Simulation summary

Hf(CN2)2 (P21/c) by HSE06 -> calculated band gap 2.9 eV
NaAg3NiPdO6 (R3c) by r2SCAN -> calculated band gap 0.7 eV
Pd$_{2}$Se$_{2}$S (Pmmn) by HSE06 -> calculated band gap 0.9 eV
Ga$_{4}$Sb$_{3}$As (P$\bar{4}$3m) by HSE06 -> calculated band gap 0.5 eV; vs experiment: GaAs0.25Sb0.75 (alloy, F-43m): band gap = 0.68 eV (polycrystal, 300 K, optical)
InSbSiO$_{6}$ (P312) by HSE06 -> calculated band gap 4.3 eV
MgCd$_{7}$Te$_{16}$ (P$\bar{1}$) by HSE06 -> calculated band gap 1.1 eV
ZnN$_{2}$O$_{2}$F$_{4}$ (P2$_{1}$/c) by HSE06 -> calculated band gap 3.5 eV
Cu$_{3}$Al$_{13}$O$_{26}$H$_{10}$ (R$\bar{3}$m) by HSE06 -> calculated band gap 3.9 eV
HgGeS (Cmc2$_{1}$) by G0W0 with spin-orbit coupling -> calculated band gap 0.8 eV
AgBiS2 (P3121) by HSE06 -> calculated band gap 1.6 eV; vs experiment: AgBiS2 (phase not stated): optical gap = 0.9 eV (reflectivity)
Pt$_{2}$SnO$_{6}$ (Pm) by r2SCAN -> calculated band gap 1.7 eV
CaMg2(CO3)3 (Cc) by r2SCAN -> calculated band gap 5.7 eV
Ho4SnTe3 (I4/mmm) by r²SCAN+rVV10 (remark: 4f levels left out) -> calculated band gap 0.0 eV
SiPS (Pnma) by HSE06 -> calculated band gap 2.2 eV
TlBiTe2 (Fd-3m) by HSE06 (remark: without spin-orbit coupling) -> calculated band gap 0.8 eV
Cs$_{6}$CdIn$_{6}$Sn$_{6}$ (R$\bar{3}$) by HSE06 -> calculated band gap 1.0 eV
CsBi (P2$_{1}$2$_{1}$2$_{1}$) by HSE06 -> calculated band gap 0.8 eV
Co3Al2Ge2 (R-3m) by r2SCAN -> calculated band gap 0.0 eV
TiCuB (Cmcm) by r2SCAN -> calculated band gap 0.0 eV
Ag$_{2}$CdGeTe$_{4}$ (I$\bar{4}$) by HSE06 -> calculated band gap 0.8 eV
MgHg$_{3}$As$_{16}$ (P$\bar{1}$) by HSE06 -> calculated band gap 0.8 eV
K$_{3}$NaCa(CN$_{2}$)$_{3}$ (R$\bar{3}$m) by HSE06 -> calculated band gap 4.8 eV
MgAl$_{2}$Te$_{4}$ (R$\bar{3}$m) by HSE06 -> calculated band gap 1.4 eV
lanthanum scandate (LaScO$_{3}$) (R3c) by HSE06 -> calculated band gap 5.9 eV; vs experiment: LaScO3 (Pnma): band gap = 6.0 eV (onset of optical conductivity)
Hf$_{4}$Zr$_{6}$Rh$_{9}$AuPb$_{2}$Bi$_{8}$ (P$\bar{4}$) by HSE06 -> calculated band gap 1.2 eV
MgSi$_{10}$C$_{10}$ (R3m) by HSE06 -> calculated band gap 2.2 eV
BeS (Imm2) by HSE06 -> calculated band gap 3.0 eV; vs experiment: BeS (F-43m): band gap = 5.5 eV
MgTi$_{2}$N$_{3}$ (C2/m) by PBEsol -> calculated band gap 0.0 eV
tetragonal PTO (P4mm) by HSE06 -> calculated band gap 3.2 eV
Si$_{2}$CS$_{2}$ (I$\bar{4}$m2) by HSE06 -> calculated band gap 1.5 eV
potassium tetraiodozincate (K$_{2}$ZnI$_{4}$) (P2$_{1}$) by r²SCAN+rVV10 -> calculated band gap 3.7 eV
InGa$_{2}$N$_{3}$ (Imm2) by HSE06 -> calculated band gap 1.9 eV